We ran r²SCAN+rVV10 on TcOF2 (Cc) and found that its volume per atom is 12.4 Å^3/atom.
When Lu2Ge2O7 (C2/m) is calculated with PBEsol, the volume per atom is 13.5 Å^3/atom. In the lab, Lu2Ge2O7 (P41212) shows a volume of 12.43 Å³/atom (diffraction).